{"compound": "cubic Li₂NiIn", "space_group": "F4̄3m", "system": "Au(Li) (next to 4 Li and 4 Ni), on 1 of 16 sublattice sites", "method": "r2SCAN+rVV10", "mean density of states in a window of roughly ±0.4 eV centred on E_F [states/eV per atom]": 0.435}
{"compound": "Ga2Te5", "space_group": "I4/m", "experimental value": "Ga2Te5 (I4/m): smallest direct gap 1.36 eV (film, optical absorption corrected for scattering)", "method": "HSE06 hybrid DFT", "theoretical widest gap in the density of states around E_F [eV]": 1.630, "theoretical gap between the highest occupied and lowest unoccupied levels [eV]": 1.630}
{"compound": "triclinic In₇P₅Sb₂", "space_group": "P1", "system": "P(Sb) (q = 0) (site 1 of 2), 28-atom supercell, elemental reference states", "method": "HSE06 hybrid DFT", "remark": "doubtful: it includes the strain energy of another functional's geometry", "defect formation energy [eV]": -0.23}
{"compound": "NbPtAg4", "space_group": "P2/m", "method": "PET-MAD-S 1.6 (machine-learned potential)", "G_Hill [GPa]": 23.11, "E_VRH [GPa]": 65.43, "polycrystalline Poisson's ratio ν (Hill average)": 0.416, "polycrystalline P-wave velocity [km/s]": 3.708, "aggregate shear-wave velocity V_S [km/s]": 1.408, "Debye temperature from elastic constants [K]": 184.7}
{"compound": "orthorhombic TlOCl", "space_group": "Pmmn", "method": "r2SCAN+D3(BJ)", "theoretical minimum direct band gap [eV]": 1.432}
{"compound": "orthorhombic Ba₂PdS", "space_group": "Imma", "method": "PET-OMAD-S+D3(BJ) (machine-learned potential)", "enthalpy of formation [eV atom⁻¹]": -1.22}
{"compound": "Hf2ZrIr9", "space_group": "P4/mmm", "system": "Pd substituting for Ir (site 3 of 4), 2.78% Pd", "method": "MS-PBEl", "mean density of states in a window of roughly ±0.4 eV centred on E_F [states/eV per atom]": 0.716}
{"compound": "hexagonal V₃GaC₂", "space_group": "P6₃/mmc", "system": "Sn(Ga), on 1 of 8 sublattice sites", "method": "DFT (PBEsol)", "mean density of states in a window of roughly ±0.4 eV centred on E_F [states/eV per atom]": 0.560}
{"compound": "monoclinic Hg₆SeTe₅", "space_group": "Pm", "system": "V(Te) (q = 0) (site 2 of 5), 24-atom supercell, elemental reference states", "method": "r2SCAN meta-GGA", "defect formation energy [eV]": 1.38}
{"compound": "GaS", "space_group": "R-3m", "system": "Bi substituting for S, 1 in 26", "experimental value": "GaS (3-layer polytype, R-3m): band gap 2.55 eV (film, room-temperature photoluminescence)", "method": "HSE06+D3(BJ)", "theoretical widest gap in the density of states around E_F [eV]": 1.983, "theoretical gap between the highest occupied and lowest unoccupied levels [eV]": 0.000}
{"compound": "Fe2CoAl4", "space_group": "I4/mmm", "method": "r2SCAN meta-GGA", "a-axis length [Å]": 5.623, "length of lattice vector c [Å]": 5.672}
{"compound": "CuHfP2", "space_group": "P4/nmm", "system": "(100) surface, 10.6 Å film", "method": "HSE06 hybrid DFT", "remark": "doubtful: it includes the strain energy of another functional's geometry", "specific surface energy [J/m²]": 1.46}
{"compound": "w-BN", "system": "F(N), on 1 of 36 sublattice sites", "experimental value": "undoped BN (h-BN, P63/mmc): band gap 6.1 eV", "method": "r2SCAN+D4", "theoretical widest gap in the density of states around E_F [eV]": 3.237, "theoretical gap between the highest occupied and lowest unoccupied levels [eV]": 1.738}
{"compound": "tetragonal MnFe₂PtNi₂", "space_group": "P4mm", "method": "r2SCAN meta-GGA", "remark": "not the ground state", "a-axis length [Å]": 2.698, "length of lattice vector c [Å]": 10.36}
{"compound": "trigonal Zr₃MoAl₂N₂", "space_group": "P3m1", "method": "DFT-LDA", "remark": "doubtful: it includes the strain energy of another functional's geometry", "enthalpy of formation [eV atom⁻¹]": -1.11}
{"compound": "monoclinic YRh₂NiB", "space_group": "P2/m", "system": "Ag(Ni), on 1 of 6 sublattice sites", "method": "HSE06 hybrid DFT", "mean density of states in a window of roughly ±0.4 eV centred on E_F [states/eV per atom]": 0.228}
{"compound": "Tl3SeF", "space_group": "P21/m", "method": "DFT (PBEsol)", "lowest optical-branch frequency at the BZ center (negative for an imaginary mode) [cm-1]": 12.65}
{"compound": "tetragonal Ba₂TiRuO₆", "space_group": "P4/mmm", "system": "Ti(Ru) (q = 0), 40-atom host supercell", "method": "r2SCAN-L", "mean density of states in a window of roughly ±0.4 eV centred on E_F [states/eV per atom]": 0.359}
{"compound": "hexagonal Au₃Ag₃Al₂", "space_group": "P6̄2m", "system": "Oᵢ (q = 0), 24-atom host supercell", "method": "HSE06 hybrid DFT", "mean density of states in a window of roughly ±0.4 eV centred on E_F [states/eV per atom]": 0.163}
{"compound": "orthorhombic Ru₂PtNiAl₄", "space_group": "Pmm2", "method": "mBEEF", "mean atomic volume [Å³ per atom]": 12.9}
{"compound": "(112̄0) rhombohedral Ba₂SeTe surface", "space_group": "R3̄m", "system": "film 19.0 angstroms in thickness", "method": "HSEsol", "theoretical minimum direct band gap [eV]": 2.203}
{"compound": "tetragonal CuInTe₂", "space_group": "I4̄2d", "system": "Mn(Cu), on 1 of 10 sublattice sites", "method": "r2SCAN meta-GGA", "remark": "doubtful: the moment doesn't fit the electron count, so bands are partly filled on this k-mesh", "M_tot per cell [μB]": 4.837, "maximum local spin moment [μB]": 4.463}
{"compound": "Mn2CoAl", "space_group": "P4mm", "system": "(110) surface, 4.0 Å film", "method": "PBEsol+SOC", "magnetic moment [μB/atom]": 1.97}
{"compound": "(112̄0) hexagonal CoNi₂InSb surface", "space_group": "P6̄m2", "system": "film 4.1 angstroms in thickness", "method": "SevenNet-0 (machine-learned potential)", "specific surface energy [J/m²]": 0.98}